HISS+SOC gives Cs3Rb3Au2Br4 (space group C2/m) (remark: doubtful: it includes the strain energy of another functional's geometry) an alloy formation enthalpy from the Immm parent compounds Rb$_{3}$AuBr$_{2}$ and Cs$_{3}$AuBr$_{2}$ of 4.078 meV atom⁻¹.
r²SCAN gives Lu2O2S (space group P-3m1) (on the lattice of Sc2O2S) a theoretical minimum direct band gap of 3.801 eV. As measured, unstrained Lu2O2S (P-3m1) has a band gap of 4.48 eV (powder, diffuse reflectance).